DFT results

Calculations on CLa4S2Se in P2/m, no. 10 (at the lattice parameters of Y4CSeS2) with HSE06 yield a near-Fermi-level density of states (DOS, window half-width ≈ 0.2 eV) of 0.235 states/eV per atom. With r2SCAN, we obtain for B2O6PtSr in R-3, no. 148 (external pressure of 4 GPa) a V/N of 11 Å³ per atom. Calculations on Be2Ge2P3Bi in C2 with r2SCAN yield a hole effective mass mh* harmonically averaged over directions of 0.196 m₀. With LDA, we obtain for Ge4PbSeTe4 in I4/mmm, no. 139 an electron effective mass of 0.12 m₀. With HSE06, we obtain for MgLaNi2Sb2 in P-3m1 an E_f of -0.8 eV atom⁻¹. With PBEsol+SOC, we obtain for CdZr in P4/nmm, no. 129 a near-Fermi-level density of states (DOS, window half-width ≈ 0.2 eV) of 0.743 states/eV per atom and an average Fermi velocity of 3.862 10⁵ m/s. Calculations on SnAgIn in P4/nmm with N12 yield a V/N of 22 Å³ per atom. Calculations on Nb2MoAlC2 in P63mc with r2SCAN yield a V/N of 13 Å³ per atom. Calculations on CuAl2AsTe2 in I-4m2 with LDA+U yield a theoretical minimum vertical band gap of 1.071 eV. With PET-MAD-S 1.6 (machine-learned potential), we obtain for ClCs5F4 in C2/m, no. 12 a lowest optical phonon frequency at Γ (imaginary shown as negative) of 38.22 cm-1. With PBEsol, we obtain for TiTa2Pt in Ama2 a θD^el of 359.3 K. With r2SCAN, we obtain for BiCs2LaS4 in P2/m, no. 10 (at the lattice parameters of Rb2LaBiS4) (remark: without LO-TO splitting) a top zone-centre optical mode of 270 cm-1. Calculations on ordered Hg0.125Zn0.875S in P3m1, no. 156 with HSE06 yield a theoretical E_gap of 2.1 eV. With r2SCAN, we obtain for CrRh2Sn in I4/mmm a V/N of 15 Å³ per atom. Calculations on SrCa3O4 in Pm-3m (+2% biaxial strain in the (001) plane) with PBEsol+D3(BJ) (remark: without LO-TO splitting) yield a top zone-centre optical mode of 425 cm-1. With LDA, we obtain for BrClO2Pb2Zn in Cm, no. 8 a hole effective mass mh* harmonically averaged over directions of 0.863 m₀, an arithmetic mean of the Voigt and Reuss shear moduli of 20.06 GPa, a Hill Young's modulus EH of 52.40 GPa, a frequency of the highest optical mode at Γ in the computed cell of 569.5 cm-1, an energy of mixing ΔE_mix (reference states: Pb2ZnO2Br2 and Pb2ZnO2Cl2, both in space group C2/m) of 2.294 meV atom⁻¹ and a Poisson's ratio νH in the Hill approximation of 0.306. With LDA, we obtain for MnSi4 in I4/mmm a net magnetization of 0.1 μB/atom. With LDA, we obtain for MoNi3 in R-3m, no. 166 (remark: doubtful: it includes the strain energy of another functional's geometry) an E_f of 0.2 eV atom⁻¹. With r2SCAN, we obtain for hexagonal diamond silicon (uniaxial strain ∥ [0001]: +0.5%) a V/N of 20 Å³ per atom. In experiments on unstrained Si (Fd-3m), the volume is 20.02 Å³/atom (298 K, diffraction). Calculations on F2O6P2Zr in P-3m1, no. 164 (under biaxial strain of +3% in the (0001) plane, other dimensions fixed) with r²SCAN+D3(BJ) yield a strain energy of 16.69 meV atom⁻¹ and an average of the two in-plane principal stresses (tension taken as positive) of 6.246 GPa. Calculations on Ca2N4SnZr in P2/m, no. 10 (external pressure of 4 GPa) with MACE-MPA-0 (machine-learned potential) yield a V/N of 13 Å³ per atom. Calculations on zinc-blende GaN in F-43m (+2.25% uniaxial strain along [111]) with PET-OMat-S (machine-learned potential) yield a lattice thermal conductivity (κxx + κyy + κzz)/3 at 300 K of 164.3 W/m-K, a lattice contribution to the thermal conductivity normal to the c axis at 300 K of 168.2 W/m-K, a c-axis component of the lattice thermal conductivity tensor at 300 K of 156.7 W/m-K and a mean κ_lat of the monoisotopic crystal at T = 300 K of 229.5 W/m-K. In experiments on GaN (P63mc), the thermal conductivity is 2 W/(cm K), or 200 W/(m K) (single crystal, 1e+18 carriers per cm³, in the basal plane, 298 K, n-type, laser flash). In experiments on unstrained GaN (P63mc), the thermal conductivity is 2 W/(cm K) (300 K) and the thermal conductivity is 200 W/(m K) (along c). With BEEF-vdW, we obtain for ordered In0.5Ga0.25Al0.25Sb in P3m1, no. 156 a near-Fermi-level density of states (DOS, window half-width ≈ 0.2 eV) of 0.038 states/eV per atom. Calculations on MoS2Se2Sn in P3m1, no. 156 with optB88-vdW (remark: doubtful: it includes the strain energy of another functional's geometry) yield an E_f of -0.4 eV atom⁻¹.